Calculated properties

Crystal; Method; Computed least direct gap [eV]; Computed band gap with spin-orbit coupling [eV]; Density [g/cm³]; Energy above competing phases [meV/atom]; observed
wurtzite-derived magnesium germanium nitride; DFT-HSE06; 4.18; 4.17; 4.43; -249; "density 4.41 g/cm³ (X-ray density, X-ray powder diffraction); MgGeN2 (Pna21): band gap 4.28 eV (film, optical transmittance)"